Mg4NiO8Zn3 (P3m1) | rigid-ion Morse (force field) | atomic volume: 11.9 A^3/atom
Co3Fe12Ni (Pm-3m) | DFT-LDA | atomic volume: 10.6 A^3/atom
ordered Mg0.2Zn0.8Se0.8Te0.2 (C2) | r²SCAN | atomic volume: 24.5 A^3/atom
ordered Ba2Cu2Te0.5S0.5Se2 (P-1) | HSE | atomic volume: 26.3 A^3/atom
Co3Ir3Rh3Ta2V (P-1) | r²SCAN | atomic volume: 13.4 A^3/atom
Hf3Ir3Co3AlIn2 (Imm2) | HISS | atomic volume: 15.9 A^3/atom
Co2KSe2 (I4/mmm) | GGA-PBEsol | atomic volume: 18.8 A^3/atom
Al5InGa2Te4Se4 (Pm) | HSE06+D3 | atomic volume: 28.8 A^3/atom
galaxite (manganese(II) aluminate) | GGA-PBEsol (remark: not the ground state) | atomic volume: 9.8 A^3/atom
ordered Mg0.375Zn0.625O (Pm) | r²SCAN | atomic volume: 11.8 A^3/atom
HfZrSnSe6 (R3) | rVV10 | atomic volume: 26.6 A^3/atom
AlCuPt (P-3m1) | GGA-PBEsol | atomic volume: 13.5 A^3/atom
zinc-blende ZnS (F-43m) | PET-OMAD-S (machine-learned potential) | atomic volume: 19.2 A^3/atom [observed: volume = 19.78 Å³/atom (diffraction)]
ordered Hf2Mo0.5W0.5Si2 (P4/m) | r²SCAN | atomic volume: 16.6 A^3/atom
Co3FeNi6Pt2 (Immm) | GGA-PBEsol | atomic volume: 11.4 A^3/atom
Al5Mn3 (P4/mmm) | GGA-PBEsol | atomic volume: 12.8 A^3/atom
ZnCd5Be2S4Te4 (Cm) | GGA-PBEsol | atomic volume: 25.5 A^3/atom
Na2TiF6 (P-31m) | PBEsol+U | atomic volume: 13.0 A^3/atom [observed: Na2TiF6 (P-3m1): volume = 13.93 Å³/atom (diffraction)]
MgGeAs2 (I-42d) | HSE | atomic volume: 24.6 A^3/atom
ordered K1.5Rb0.5NaIrBr6 (Cm) | GGA-PBEsol | atomic volume: 32.2 A^3/atom
Ca4CoIrRu2Sn8 (Cm) | MACE-MPA-0 (machine-learned potential) | atomic volume: 22.3 A^3/atom
Mg6SSe2Te3 (C2/m) | PET-OMat-S (machine-learned potential) | atomic volume: 23.3 A^3/atom
Ag2AlLa8 (C2/m) | SevenNet-0 (machine-learned potential) | atomic volume: 32.4 A^3/atom
FeMn4Ti5 (P4/mmm) | PET-OMat-S (machine-learned potential) | atomic volume: 13.2 A^3/atom
Mo4W2Si3 (C2) | PET-OMat-S (machine-learned potential) | atomic volume: 18.0 A^3/atom
CaFeO8PtSr3 (Amm2) | GGA-PBEsol | atomic volume: 13.1 A^3/atom
Mg2Sr3Zn7 (C2/m) | GGA-PBEsol | atomic volume: 21.1 A^3/atom
KAgReCl6 (P312) | r²SCAN | atomic volume: 28.9 A^3/atom
AlCu2Ni3 (C2/m) | HSE (remark: doubtful) | atomic volume: 11.2 A^3/atom
AlPdPt2Ti3Zn2 (Amm2) | r²SCAN | atomic volume: 15.0 A^3/atom
Al2MoTi3 (Cmmm) | PET-OMat-S (machine-learned potential) | atomic volume: 16.2 A^3/atom
BiCdSbSn (I212121) | GGA-PBEsol | atomic volume: 35.8 A^3/atom